Calculated properties

In experiments on YNbO4 (C2/c), the volume is 12.36 Å³/atom (diffraction).
Task: estimate the HSE06 result for tetragonal YNbO4 (I41/a).
Answer: cell volume per atom 12 Å3/atom

Q: What does r2SCAN give for SnMgN2 (I-42d)?
A: The cell volume per atom is 14 Å3/atom.

Task: estimate the PBEsol result for AlGa6Sb7 (R3m).
Answer: shear modulus (VRH average) 30.89 GPa, Hill Young's modulus EH 77.27 GPa, C11 97.90 GPa, C12 31.32 GPa, C13 25.59 GPa and C33 104.3 GPa

Experiment gives unstrained Mg2SiO4 (Pnma) a volume of 10.37 Å³/atom (295 K, diffraction).
Task: estimate the rigid-ion Morse (force field) result for Mg2SiO4 (P-3m1) (+2.4% uniaxial deformation along [1-100]).
Answer: cell volume per atom 11 Å3/atom

Q: What does r2SCAN give for Pt5Ag2 (I4/mmm)?
A: The cell volume per atom is 16 Å3/atom.

Q: What does HISS give for NiSi (Imma) (on the lattice of NiAl)?
A: The DOS near EF (about ±0.2 eV) is 0.331 states/eV per atom and the mean carrier speed at the Fermi energy is 5.780 10⁵ m/s.

Q: What does r2SCAN give for GaIn3As3Sb (Pmm2) (remark: without LO-TO splitting)?
A: The highest phonon wavenumber at q = 0 (without LO–TO splitting) is 237 1/cm.

Q: What does evGW0@r²SCAN give for VInO4 (P2/c) (constrained to the InTaO4 lattice)?
A: The calculated energy gap is 3.1 eV.